Simulation summary

rock-salt RbH (110) (film thickness 10.5 Å) was studied in revPBE+D3(BJ), where its surface energy σ equals 0.41 J m-2. NbTiSi4 (F222, No. 22) was studied in GGA-PBEsol, where its DOS within ~0.4 eV of E_F equals 0.286 states/eV per atom. Within LDA, Ca2Si (Fm-3m, No. 225) is found to have a longitudinal acoustic velocity (polycrystalline average) of 6.118 km s⁻¹, a polycrystalline shear wave velocity of 3.581 km s⁻¹ and a θ_D from elastic constants of 383.8 K. Within HSE06@PBE, a freestanding sheet of BiSbSeTe2 (R3m, No. 160) (1L nanosheet) (remark: doubtful) is found to have an electron affinity (EA) of 4.20 eV. Sb3As5 (R3m, No. 160) was studied in SevenNet-l3i5 (machine-learned potential), where its Hill shear modulus equals 17.20 GPa, its Hill Young's modulus E_H equals 43.92 GPa, its frequency of the highest optical mode at Γ in the computed cell equals 204.8 cm⁻¹ and its enthalpy of mixing ΔH_mix with respect to pure R-3m antimony and R-3m arsenic equals -2.185 meV atom⁻¹. ordered Al0.5In0.5Sb0.875As0.125 (Fmm2, No. 42) was studied in GGA-PBEsol, where its mass density equals 5.011 g/cc, its mean distance to the closest neighbouring atom equals 2.659 angstrom, its unit-cell edge length a equals 8.874 angstrom, its length of lattice vector b equals 17.78 angstrom, its c lattice constant equals 12.55 angstrom and its average distance from In to its 4 nearest neighbors equals 2.782 angstrom. TiKS2 (11-20) (R-3m, No. 166) (film thickness 7.3 Å) was studied in GGA-PBE, where its vacuum work function equals 2.94 eV. Within GGA-PBEsol, Bi3Pd2Pt (R-3c, No. 167) is found to have an incompressibility of 112 GPa. ordered In0.2Ga0.4Al0.4Sb (R3m, No. 160) was studied in MACE-MPA-0 (machine-learned potential), where its elastic stiffness coefficient c44 equals 19.80 GPa. A germanium substitutional on bismuth (Ge(Bi)) in BiPO5 (Cc, No. 9) (substituted fraction x = 1/6) was studied in GGA-PBEsol (remark: doubtful: it includes the strain energy of another functional's geometry), where its substitution energy equals 1.49 eV. Within GGA-PBEsol, AlGa3In2As6 (Cm, No. 8) is found to have a formation enthalpy of -0.26 eV atom⁻¹. Co2MoTi3 (110) (Fmm2, No. 42) (film thickness 6.4 Å) was studied in LDA (remark: doubtful: it includes the strain energy of another functional's geometry), where its surface energy σ equals 2.76 J m-2. chalcopyrite GaP0.5As0.5 was studied in GFN1-xTB (tight binding), where its incompressibility equals 64 GPa. Within GGA-PBEsol, SnCuAg (001) (I4/mmm, No. 139) (film thickness 6.3 Å) (remark: doubtful) is found to have a vacuum work function of 4.23 eV. Within GGA-PBE, SnSiC2 (Cm) is found to have a frequency of the highest optical mode at Γ in the computed cell of 803.0 cm⁻¹. Within GGA-PBEsol, CoReP (010) (Pnma, No. 62) (film thickness 7.5 Å) is found to have a mean distance to the closest neighbouring atom of 2.235 angstrom, a z_max − z_min of the slab's atomic positions of 5.820 angstrom and a minimum nearest-neighbour distance of 2.165 angstrom. Within GGA-PBEsol, the (010) surface of TaNbO5 (P21/m) (5.7 Å film) is found to have a surface energy σ of 0.72 J m-2. K2SiO3 (Cmcm, No. 63) was studied in LDA, where its V/N equals 13.2 Å^3/atom. When K2SiO3 (P21/c) is measured, the volume is 16.80 Å³/atom (diffraction). NbTa2Ti3C6 (100) (C2/m, No. 12) (film thickness 4.7 Å) was studied in GGA-PBE, where its vacuum work function equals 4.02 eV. A (110) slab of vaesite (NiS2) (film thickness 3.9 Å) was studied in r²SCAN, where its electron affinity (EA) equals 5.39 eV. Within HSEsol, a gallium substitutional on silicon (Ga(Si)) in a sheet of SiS2 (substituted fraction x = 1/8) is found to have an electron affinity (EA) of 6.88 eV. Within HSE, AlIn2As3 (11-20) (P3m1, No. 156) (film thickness 6.4 Å) is found to have an ionisation energy of 5.50 eV. Within r²SCAN, a neutral Cl vacancy (5-fold site) in Suzuki-type Li6MgCl8 (Fm-3m) (30-atom cell) is found to have a M_tot per cell of 1 μB and a max. atomic spin moment m_s of 0.060 μB. BiSb5Te9 (Cm, No. 8) was studied in PET-OMat-S+D3(BJ) (machine-learned potential), where its V/N equals 32.3 Å^3/atom. A neutral selenium antisite on the tin site (Se(Sn)) in Pt2SnSe6 (R-3, No. 148) (supercell of 36 atoms) was studied in PBE+D3(BJ), where its average outward relaxation of the first-neighbor shell around the defect equals -0.043 angstrom and its maximum displacement of a host atom from its unrelaxed position equals 0.048 angstrom. ferroelectric TaLiO3 (R3c, No. 161) was studied in HSE, where its theoretical band-gap energy equals 5.18 eV. Measurements on it find a band gap of 4.7 eV. Within GGA-PBEsol, HfSiSe (P4/nmm, No. 129) is found to have a unit-cell edge length a of 3.548 angstrom, a c lattice constant of 8.436 angstrom, a mass density of 8.929 g/cc, a mean distance to the closest neighbouring atom of 2.650 angstrom and an average distance from Hf to its 9 nearest neighbors of 2.787 angstrom. When it is measured, a = 3.63, c = 8.32 Å and the density is 8.65 g/cm³ (tetragonal, X-ray density). The (001) surface of Hf2NbN3 (Immm) (14.2 Å film) was studied in GGA-PBE (remark: doubtful: it includes the strain energy of another functional's geometry), where its surface energy σ equals 2.72 J m-2. The neutral potassium vacancy (V(K)) in parascandolaite (MgKF3) (40-atom cell, chemical potentials of the pure elements) was studied in SevenNet-l3i5 (machine-learned potential), where its ΔE_f equals 5.28 eV. The neutral zinc vacancy (V(Zn)) (site 1 of 6) in ordered ZnS0.5Se0.5 (Cm, No. 8) (supercell of 36 atoms) was studied in HSE, where its theoretical largest gap near E_F equals 2.302 eV, its theoretical gap between the highest occupied and lowest unoccupied levels equals 0.121 eV, its M_tot per cell equals 2 μB and its max. atomic spin moment m_s equals 0.286 μB. Within r²SCAN, ordered In0.5Al0.5P (R3m, No. 160) is found to have a V/N of 23.1 Å^3/atom. SnO2 (0001) (P3121, No. 152) (film thickness 8.5 Å) was studied in GGA-PBE, where its mean distance to the closest neighbouring atom equals 1.973 angstrom, its z_max − z_min of the slab's atomic positions equals 6.090 angstrom and its minimum nearest-neighbour distance equals 1.937 angstrom.